strontium lead niobium oxide (Sr2PbNbO6) (I4/m, #87) by r2SCAN -> computed VBM–CBM gap 0.00 eV
NbSnS2Se2 (P3m1, #156), (0001)-plane biaxial strain: +1.6% by rev-vdW-DF2 -> out-of-plane strain normal to (0001) -1.065 %
potassium lanthanum oxide (KLaO2) (R-3m, #166), (10-10)-plane biaxial strain: +1.2% by PET-OMat-S+D3(BJ) (machine-learned potential) -> strain energy 2.124 meV atom⁻¹, direction-averaged in-plane stress σip (positive for tension) 1.525 GPa
barium calcium tin oxide (BaCaSn2O6) (P4/mmm, #123) by PBE0@PBE -> computed VBM–CBM gap 4.12 eV
MoSSe (P-6m2, #187) by LDA (remark: doubtful: it includes the strain energy of another functional's geometry) -> ΔEf -0.90 eV atom⁻¹
CSi3 (R3m, #160) by LDA -> N(E) within ~0.2 eV of EF 0.199 states/eV per atom, ⟨vF⟩ 7.775 10⁵ m/s
Zn2PI (P-6m2, #187), at p = 0.5 GPa by PBEsol (remark: without LO-TO splitting) -> highest phonon wavenumber at q = 0 (without LO–TO splitting) 228 1/cm
Sc2MnNiO6 (P21/c) by PBE+U -> a-axis lattice constant 5.047 Å, length of lattice vector b 5.381 Å, c-axis lattice parameter 8.988 Å, β (conventional cell) 123.3 degrees [measured: a = 4.999 Å (295 K, synchrotron powder XRD, on the paper's own axes)]
ScLaO3 (R32) by r2SCAN -> computed lowest direct bandgap 4.516 eV [measured: ScLaO3 (Pnma): band gap 6.0 eV (onset of optical conductivity)]
InAsNi2O6 (R3), on the lattice of InSbNi2O6 by PBEsol -> maximum atom-resolved spin moment 1.413 μ_B
cadmium chloride (CdCl2) (R-3m, #166) by r2SCAN+D3(BJ) (remark: without LO-TO splitting) -> highest phonon wavenumber at q = 0 (without LO–TO splitting) 232 1/cm
HfW2CN2 (P3m1, #156), at p = 6 GPa by r2SCAN -> ΔV/V -1.766 %